Within LDA, VWSi4 [Cmmm] is found to have a computed E_gap of 0.00 eV.
AgCu3Ni2Sn2 [Pmm2] (-0.75% axial strain in the [100] direction) was studied in PBEsol, where its DOS within ~0.2 eV of E_F equals 0.444 states/eV per atom, its strain energy equals 0.251 meV/atom and its uniaxial stress (tension positive) equals -0.511 GPa.
Within PBEsol, Sb [Pm-3m] is found to have a DOS within ~0.2 eV of E_F of 0.477 states/eV per atom and an average Fermi velocity of 15.99 10⁵ m/s.
Pb2ZrTiO6 [P4/mmm] (P = 7.5 GPa) was studied in LDA, where its hole eff. mass (directional harmonic avg.) equals 0.397 m₀.
Within PBE, TiCoPdSn [F-43m] (P = 15 GPa) is found to have a computed E_gap of 0.00 eV.
Co2NiAl3 [P-3m1] was studied in PBE, where its DOS within ~0.2 eV of E_F equals 0.454 states/eV per atom, its degree of spin polarisation around E_F equals 18.42 % and its largest atomic spin magnetic moment equals 0.524 Bohr magnetons.
RuCoIr [I4mm] was studied in PBEsol (remark: doubtful), where its unit-cell edge length c equals 10.81 angstrom.
Within PBEsol, Au4VO4 [I-42m] (+1% axial strain in the [001] direction) is found to have a cell length a of 8.122 angstrom, a unit-cell edge length c of 4.068 angstrom, a crystal density of 11.17 g/cm³, an avg. NN distance r_NN of 1.957 angstrom, a distance from oxygen to the closest atom in its first coordination shell of 1.733 angstrom and a maximum first-shell bond length around oxygen of 1.733 angstrom.
Ho4CoCd [F-43m] was studied in PBE, where its cell length a equals 13.36 angstrom.
SrGaSnH [P3m1] (at the lattice parameters of SrGaGeH) was studied in r2SCAN, where its lowest ω_opt(Γ) (< 0 if imaginary) equals 130.5 cm⁻¹.
Within r2SCAN, beta-tridymite SiO2 [P63/mmc] (-0.8% biaxial strain in the (10-10) plane) is found to have a mean atomic volume of 16.8 Å³ per atom. When unstrained SiO2 (P63/mmc) is measured, the volume is 15.23 Å³/atom (diffraction).
Within MACE-MPA-0 (machine-learned potential), TiGeSiO6 [P2] (-2.4% uniaxial strain along [001]) is found to have a mean atomic volume of 16.9 Å³ per atom.